Simulation summary

[PBE] AlHf3N in Pm-3m: volume = 17.2 Å³ per atom
[r²SCAN] Rb2Na3(N3)5 in C2/m: volume = 16.9 Å³ per atom
[PBE] MgMn3NiO8 in Cm: volume = 10.2 Å³ per atom
[PBE0] ClCsO4 in I4_1/amd: volume = 19.5 Å³ per atom [lab value: ClCsO4 (F-43m): volume 21.01 Å³/atom (diffraction)]
[r2SCANh] KLa2NbO6 in P2_1/c: volume = 15.4 Å³ per atom
[r2SCAN+rVV10] W3S16 in P1: volume = 22.6 Å³ per atom
[r2SCAN+rVV10] H3NaO8S2 in P1: volume = 11.7 Å³ per atom
[r2SCAN+rVV10] BaAcTeF3 in P4/nmm: volume = 22.6 Å³ per atom
[PBE] BCMoTi in Cmcm: volume = 10.4 Å³ per atom
[PBE] BC5Sc in Pmc2_1: volume = 9.1 Å³ per atom
[r²SCAN] Bi2O3S2Sr2 in C2: volume = 21.1 Å³ per atom
[r2SCAN+rVV10] BrClHSc in P6_3mc: volume = 18.0 Å³ per atom
[r2SCAN+U] Mn2O6V in P-42_1m: volume = 9.5 Å³ per atom
[r2SCAN+rVV10] CsMn2Sb3Zn2 in P6_3/mmc: volume = 27.9 Å³ per atom
[r2SCAN+U] Ca3Fe2O5Cl2 in Cmme: volume = 14.5 Å³ per atom
[r²SCAN] NaAuF6 in R-3: volume = 14.3 Å³ per atom